First-principles data

Calculations on hexagonal Zn4Pd2GaAl (P-6m2) with GGA-PBEsol yield a bulk elastic modulus of 121 GPa.

Calculations on Sc2GaP (Cmcm) with r2SCAN+SOC yield a DOS within ~0.2 eV of EF of 0.485 states/eV per atom.

With CAM-B3LYP, we obtain for hexagonal diamond Si (-1% equibiaxial strain in (11-20)) a volume per atom of 19.8 Å³/atom. Experimentally, unstrained Si (Fd-3m) has a volume of 20.02 Å³/atom (298 K, diffraction).

With r2SCAN meta-GGA, we obtain for tetragonal TiSiC2 (P-4m2) (15 GPa) a cell parameter a of 3.116 Å, a c of 4.521 Å, a ρ_calc of 3.783 g/cm³, a mean NN distance of 1.897 Å, a smallest first-neighbour distance of silicon of 1.867 Å and a distance from Si to its farthest first-shell neighbor of 1.867 Å.